Calculated properties

- YGaP2 (No. 115), at the lattice parameters of InGaP2: r²SCAN computed direct band gap 0.667 eV
- RbO3I (No. 160): HSE06@PBE computed direct band gap 3.850 eV [lab value: optical gap 4.0 eV (at an unstated temperature)]
- Sr2TiSnO6 (No. 123): HSE06+D3(BJ)-ATM computed direct band gap 3.883 eV
- Sc2GaN3 (No. 164): GGA-PBE computed direct band gap 2.002 eV
- Pb4SeTe3 (No. 166), -1.5% uniaxial strain parallel to [11-20]: HSE computed direct band gap 1.132 eV
- Ca2AlTaO6 (No. 123): HSE06@PBE computed direct band gap 4.149 eV
- 1T-HfSe2, under biaxial strain of +1% in the (0001) plane: PBE+rVV10L computed direct band gap 1.460 eV [lab value: unstrained HfSe2 (1T, P-3m1): smallest direct gap 2.02 eV (reflectivity)]
- HfZrCl8 (No. 3), at 2 gigapascals: vdW-DF-cx computed direct band gap 3.242 eV
- HgZnS2 (No. 156), +1.5% uniaxial strain parallel to [11-20]: HSE06@PBE computed direct band gap 1.428 eV
- CuAu-ordered GaAlN2: HSE06@PBE computed direct band gap 4.174 eV
- Ge2As2Te5 (No. 164), under biaxial strain of +1.6% in the (0001) plane: HSE06@PBE (remark: doubtful: the step to a band edge, which was taken from another method's bands, may not hold here) computed direct band gap 0.565 eV
- InGaN2 (No. 156): GW (G₀W₀@PBE) computed direct band gap 0.720 eV [lab value: In0.5Ga0.5N (alloy, wurtzite, P63mc): band gap 1.75 eV (film, 295 K, optical absorption)]